Within EAM (force field), rhombohedral Co₂CuAl₂ (R3m, rhombohedral) (remark: without LO-TO splitting) is found to have a highest zone-center phonon frequency of 298 cm-1.

hexagonal WO₃ (P6/mmm, hexagonal) (at 3 GPa) was studied in r²SCAN, where its theoretical band gap equals 0.99 eV. In experiments on WO3 (hexagonal, P6/mmm), the band gap is 2.74 eV (nanostructure, UV-vis diffuse reflectance).

orthorhombic Ru₂CoCu (Pmm2, orthorhombic) was studied in r²SCAN, where its net magnetic moment equals 0.62 μB/atom.

Within HSE06@PBE, monoclinic YInGa₂Al₂P₆ (Cm, monoclinic) (-1.6% biaxial strain in the (010) plane) is found to have a theoretical band gap of 2.01 eV.

Within GGA-PBEsol, trigonal ordered In₀.₅Ga₀.₅Sb (P3m1, trigonal) is found to have a volume of 31.6 Å³/atom.

Within PET-OMat-S (machine-learned potential), monoclinic AuCo₃Sn₄ (C2/m, monoclinic) is found to have a formation energy of -0.07 eV/atom.

SnSi4C5 (R3m) (+0.5% biaxial strain in the (0001) plane) was studied in GFN1-xTB (tight binding), where its volume equals 11.8 Å³/atom.

Within GGA-PBE, rhombohedral TaVMoC₂ (R3m, rhombohedral) is found to have a formation energy of -0.42 eV/atom.

tetragonal PbSrTi₂O₆ (P4mm, tetragonal) was studied in HSE, where its theoretical band gap equals 3.27 eV. Experimentally, Pb0.5Sr0.5TiO3 (alloy) has an optical gap of 3.55 eV (film).

Within rev-vdW-DF2, IrO2 (P42/mnm) is found to have a density of states within about 0.2 eV of the Fermi level of 0.484 states/eV per atom, a shear modulus (Hill average) of 105.7 GPa, a Young's modulus (Hill average) of 282.0 GPa, an elastic constant C11 of 323.0 GPa, an elastic constant C12 of 265.9 GPa and an elastic constant C13 of 198.0 GPa.

B2 AuCd (+0.8% biaxial strain in the (001) plane) was studied in PET-MAD-S 1.6 (machine-learned potential) (remark: without LO-TO splitting), where its highest zone-center phonon frequency equals 114 cm-1.

rhombohedral ordered Hg₃P₀.₅As₁.₅ (R-3m, rhombohedral) was studied in GGA-PBEsol (remark: doubtful), where its mean distance to the nearest neighbour equals 2.680 Å.

Within SevenNet-0+D3(BJ) (machine-learned potential), KLiBi2O6 (R32) is found to have a volume of 13.9 Å³/atom.

orthorhombic RuCu₃ (Cmmm, orthorhombic) was studied in GGA-PBEsol, where its mean Fermi velocity equals 4.922 10⁵ m/s.

Within r²SCAN, tetragonal La₂ScAlSe₆ (P4/mmm, tetragonal) is found to have a hole mass (harmonic mean over directions) of 0.415 m_e.

tetragonal ordered Rb₀.₅K₀.₅Cl (P4/mmm, tetragonal) (+1% uniaxial strain along [100]) was studied in HSE, where its theoretical smallest direct gap equals 6.174 eV.